[DFT-PBE] InGaAsBi [Pmm2]: V/N = 31.5 Å³/atom
[MEAM (force field)] MnFe₇ [Cmmm]: G_H = 81.43 GPa, VRH-averaged elastic modulus E = 210.5 GPa
[DFT-PBE] GeSiO4 [Imm2]: V/N = 19.2 Å³/atom
[PET-OMat-S (machine-learned potential)] ZrCuPb₂ [P4/nmm]: softest optical mode frequency at q = 0 (negative if unstable) = 22.50 cm^-1
[r2SCAN+rVV10] h-boron nitride, [0001] axis strained uniaxially by +2%: lattice parameter a = 2.501 Å, cell length c = 6.662 Å, volumetric mass density = 2.283 g/cc, mean nearest-neighbour distance = 1.444 Å, shortest B–neighbor distance in the first coordination shell = 1.444 Å, maximum first-shell bond length around boron = 1.444 Å [experiment: unstrained BN (P63/mmc): a = 2.504, c = 6.66 Å; unstrained BN (hexagonal, P63/mmc): density 2.27 g/cm³ (ceramic, sintered)]
[DFT-PBEsol] ThPd₂H₂ [P6/mmm]: V/N = 13.2 Å³/atom
[GFN1-xTB (tight binding)] Ge3Si [P-6m2]: V/N = 23.7 Å³/atom
[DFT-PBEsol] ScInN2 [R-3m], +2.4% biaxial strain in the (0001) plane, other dimensions held (remark: without LO-TO splitting): highest phonon wavenumber at q = 0 (without LO–TO splitting) = 543 cm^-1
[DFT-PBEsol] Li₂InGaO₄ [P2/m] (remark: doubtful): hole effective mass m_h* harmonically averaged over directions = 1.218 m_0
[DFT-r2SCAN] Ni3Cu3Al2 [R3m], at 3 GPa: near-Fermi-level density of states (DOS, window half-width ≈ 0.2 eV) = 0.481 states/eV per atom
[SevenNet-0 (machine-learned potential)] BiSbSe₃, 2D form, in-plane ε_xx = ε_yy = +2.4%: ΔE vs. the undeformed cell = 6.157 meV per atom, average in-plane stress (tensile positive) = 1.319 N/m
[DFT-r2SCAN] TaW₆Mo [P2/m]: near-Fermi-level density of states (DOS, window half-width ≈ 0.2 eV) = 0.388 states/eV per atom